DFT results

| formula | symmetry | case | method | remark | result | experimental value |
|---|---|---|---|---|---|---|
| Mg2CdZn3O6 | Cm | - | r²SCAN | - | computed largest energy gap near the Fermi level 1.677 eV; computed gap between the highest occupied and lowest unoccupied levels 1.677 eV | - |
| CsNiCl3 (cesium nickel trichloride) | P63/mmc | - | GGA-PBEsol | - | volume 25.5 Å3/atom | volume 25.93 Å³/atom (100 K, diffraction) |
| zinc-blende ZnS | - | (110) facet, thickness t = 3.8 Å | GGA-PBE | - | electron affinity (EA) 3.19 eV | electron affinity 3.8 eV ((110) face, photoemission ionisation energy minus band gap) |
| ZnSiN2 | P3m1 | (11-20) surface, 4.6 Å film | PBE0@PBE | - | electron affinity (EA) 3.73 eV | - |
| Ta2NbSi6 | C222 | Ta_Nb^{0} defect, periodic cell with 36 atoms | RPBE | - | electronic DOS in a window of about ±0.4 eV centered on the Fermi energy 0.312 states/eV per atom | - |
| LaIn3 | Pm-3m | H_i^{0} defect, La-rich case, periodic cell with 32 atoms | GGA-PBE | - | defect formation energy 0.29 eV | - |
| HgZn2Sn3P6 | P-4m2 | Hg_Zn^{0} defect, 24-atom supercell, referenced to the pure elements | GGA-PBEsol | doubtful: it includes the strain energy of another functional's geometry | defect formation energy 0.75 eV | - |
| PbSnI6 | R3 | sheet, 2 layers | r2SCAN+D3(BJ) | - | electron affinity (EA) 5.32 eV | - |
| ordered In0.5Al0.5P0.5Sb0.5 | P-4m2 | Si_P defect (next to 4 Al), 1-in-8 replacement | LDA | doubtful: it includes the strain energy of another functional's geometry | substitution energy 1.64 eV | - |
| Ga2TeS | - | sheet | MS2 | doubtful | electron affinity (EA) 4.04 eV | - |
| ordered Cd0.4Zn0.6S0.8Se0.2 | R3m | (11-20) facet, thickness t = 6.0 Å | GGA-PBE | - | average nearest-neighbor distance 2.377 Å; slab thickness d between the centres of the outermost atoms 4.550 Å; shortest interatomic distance 2.264 Å | - |
| rhombohedral LaAlO3 | R-3c | (11-20) surface, 8.0 Å film | GGA-PBEsol | - | γ_surf 1.41 J m-2 | - |
| MgAl2 | Cmmm | - | r²SCAN | - | lattice parameter a 4.146 Å; lattice constant b 12.46 Å; c-axis length 4.126 Å | - |
| Li2NbBiO6 | R-3 | (11-20) facet, thickness t = 10.4 Å | GGA-PBE | - | electron affinity (EA) 6.12 eV | - |
| Ga5AlAs6 | P3m1 | Al_As^{0} defect (site 2 of 6), periodic cell with 36 atoms | LDA | - | computed gap between the highest occupied and lowest unoccupied levels 0.000 eV | - |
| alpha-SnO | P4/nmm | sheet, 1 layer | PBEsol+D3(BJ) | - | ionization potential 5.27 eV | SnO (P4/nmm): ionisation energy 4.65 eV (film, p-type, measured in air, photoelectron spectroscopy in air) |
| CdZnO2 | R3m | (11-20) surface, 5.0 Å film | PET-OMat-S (machine-learned potential) | - | γ_surf 0.70 J m-2 | - |
| MoSSe | Cm | sheet, 2 layers | PET-MAD-S 1.6+D3(BJ) (machine-learned potential) | - | cleavage energy 0.45 J m-2 | - |
| In4As3Sb | P3m1 | (11-20) surface, 11.1 Å film | GGA-PBE | - | γ_surf 0.33 J m-2 | - |
| CrTe | Fm-3m | (001) surface, 17.2 Å film | BLYP | - | vacuum work function 3.78 eV | - |
| β-cobalt aluminide | - | - | MEAM (force field) | - | compression modulus 163 GPa | bulk modulus 162 GPa |
| YZn5 | P6/mmm | - | GGA-PBE | - | electronic DOS in a window of about ±0.4 eV centered on the Fermi energy 0.342 states/eV per atom | - |
| ordered Sn0.5Ge0.5Si2N4 | R3m | V_N^{0} defect (next to 1 Ge and 3 Si), periodic cell with 28 atoms | GGA-PBE | doubtful | net spin magnetic moment per cell 0.136 μB; largest local magnetic moment (spin contribution) 0.013 μB | - |
| ordered Hf0.75Ti0.25N | Pm-3m | Zr_Ti defect, 1-in-4 replacement | GGA-PBE | - | electronic DOS in a window of about ±0.4 eV centered on the Fermi energy 0.330 states/eV per atom | - |